crystal, symmetry, system, experiment, method, average volume per atom [Å³ per atom]
MgScAlO4, R3m, at 4 GPa, -, rigid-ion Morse (force field), 10.5
fluorite cadmium(II) fluoride, Fm-3m, at 12 GPa, CdF2 (Fm-3m) at ambient pressure: volume 13.03 Å³/atom (diffraction), r²SCAN, 12.1
WMo3N4, P-6m2, +1.5% biaxial strain in the (0001) plane, -, PBE, 10.4
B1 sodium iodide, -, -, volume 33.90 Å³/atom (diffraction), PBE, 35.4
Sb4Se3SI4, Pm, -1% uniaxial strain along [100], -, PET-OMAD-S+D3(BJ) (machine-learned potential), 27.6
Ge4N4OS, Cm, -3% biaxial strain in the (001) plane, -, LDA, 13.5
PdNi2, Immm, +0.75% uniaxial strain along [001], -, PBE, 12.5
beta-silicon nitride, -, +1.6% biaxial strain in the (0001) plane, "unstrained Si3N4 (P63/m): volume 10.40 Å³/atom (295 K, diffraction)", PBE+D3, 10.8
zirconium(IV) chloride, P2/c, -, volume 27.82 Å³/atom (diffraction), PET-OMAD-S+D3(BJ) (machine-learned potential), 25.6
intermetallic V3Mn3Sn2, Pm, at 2.5 GPa, -, MACE-MPA-0 (machine-learned potential), 14.5
rocksalt indium(III) antimonide, -, +0.5% uniaxial strain along [111], unstrained InSb (F-43m): volume 33.98 Å³/atom (diffraction), PET-MAD-S 1.6 (machine-learned potential), 28.1
Pt2RuNiSi4 (platinum ruthenium nickel silicide), Pm, at 12 GPa, -, MACE-MPA-0 (machine-learned potential), 13.5